First-principles data

W3Pt (Pm-3n) was studied in PBEsol, where its volume per atom equals 15.5 Å^3/atom.
BaPtSi (P213) was studied in SevenNet-0 (machine-learned potential), where its volume per atom equals 25.3 Å^3/atom.
C10H8Br2Cl2N2Pd (#2) (P = 0.5 GPa) was studied in r2SCAN+D3(BJ), where its volume per atom equals 13.2 Å^3/atom. When C10H8Br2Cl2N2Pd (P-1) at ambient pressure is measured, the volume is 14.00 Å³/atom (150 K, diffraction).
Within PBEsol, Mg4ZrTiO8 (P-1) is found to have a volume per atom of 12.2 Å^3/atom.
Within Stillinger-Weber (force field), Cd2Zn3STe4 (R3m) is found to have a volume per atom of 28.4 Å^3/atom.
Hf2PdNi3Al2 (#156) was studied in MACE-MPA-0 (machine-learned potential), where its volume per atom equals 15.1 Å^3/atom.
Within PBEsol, SiCoGe (#62) is found to have a volume per atom of 13.8 Å^3/atom.
Within LDA, PtIr3Al4 (Im-3m) is found to have a volume per atom of 13.4 Å^3/atom.